With r2SCAN+D3(BJ), we obtain for C14H9I (space group Pnma) a hole mass (harmonic mean over directions) of 3.442 m_e. Calculations on SnZnO3 (space group R-3c) with r2SCAN yield a hole mass (harmonic mean over directions) of 2.155 m_e. Calculations on CSe2 (space group P4_2/mnm) (at a pressure of 1 GPa) with optB86b-vdW (remark: doubtful) yield a hole mass (harmonic mean over directions) of 0.763 m_e. Calculations on CsKNaSb (space group P-3m1) with r2SCAN yield a hole mass (harmonic mean over directions) of 0.878 m_e, a shear modulus (Hill average) of 8.74 GPa, a Young's modulus (Hill average) of 21.57 GPa, an elastic constant C11 of 28.73 GPa and an elastic constant C12 of 9.05 GPa. Calculations on C12H10CuN12 (space group P-1) with HSE06+D3(BJ) yield a hole mass (harmonic mean over directions) of 3.347 m_e and a largest spin moment on one atom of 0.748 μB. Calculations on Hg2NCl (space group P6_3/mmc) with r2SCAN yield a hole mass (harmonic mean over directions) of 1.001 m_e. Calculations on COTe (space group R3m) with PBEsol+D3(BJ) yield a hole mass (harmonic mean over directions) of 1.883 m_e. With LAK, we obtain for chalcopyrite MgSiN2 ((001)-plane biaxial strain: +1.2%) a hole mass (harmonic mean over directions) of 1.513 m_e, an energy relative to the unstrained cell of 1.892 meV/atom and a mean in-plane stress, positive in tension of 2.373 GPa. With OFR2, we obtain for β-FeSi2 (at a pressure of 6 GPa) a hole mass (harmonic mean over directions) of 0.267 m_e. Experimentally, FeSi2 (Cmce) at ambient pressure has a hole mass of 0.9 m_e (multi-band fit to Udono's measured conductivity). Calculations on Lu2S3 (space group R-3m) ((0001)-plane biaxial strain: -1%) with r2SCAN+D3(BJ) yield a hole mass (harmonic mean over directions) of 0.758 m_e, an energy relative to the unstrained cell of 2.466 meV/atom and a mean in-plane stress, positive in tension of -1.334 GPa. With LDA, we obtain for PtSnS4 (space group P3m1) ((0001)-plane biaxial strain: -2%) a hole mass (harmonic mean over directions) of 1.321 m_e. Calculations on S (space group P3_221) ((11-20)-plane biaxial strain: +1.5%) with r2SCAN+D3(BJ) yield a hole mass (harmonic mean over directions) of 1.385 m_e, an energy relative to the unstrained cell of 2.534 meV/atom and a mean in-plane stress, positive in tension of 1.210 GPa. With r2SCAN-L, we obtain for CsRb2TcO4 (space group I-4) (remark: doubtful) a hole mass (harmonic mean over directions) of 5.240 m_e. Calculations on Cu3Lu3SeS5 (space group P31m) (sheared by +4.5% between the [1-100] and [11-20] axes) with r2SCAN+D4 yield a hole mass (harmonic mean over directions) of 0.495 m_e, an energy relative to the unstrained cell of 5.915 meV/atom and a shear stress of 2.141 GPa. With PBEsol, we obtain for YAl2BN4 (space group P2/m) a hole mass (harmonic mean over directions) of 0.433 m_e. Calculations on C16H28CuN2O2 (space group C2/c) with r2SCAN+D4 (remark: doubtful) yield a hole mass (harmonic mean over directions) of 5.975 m_e.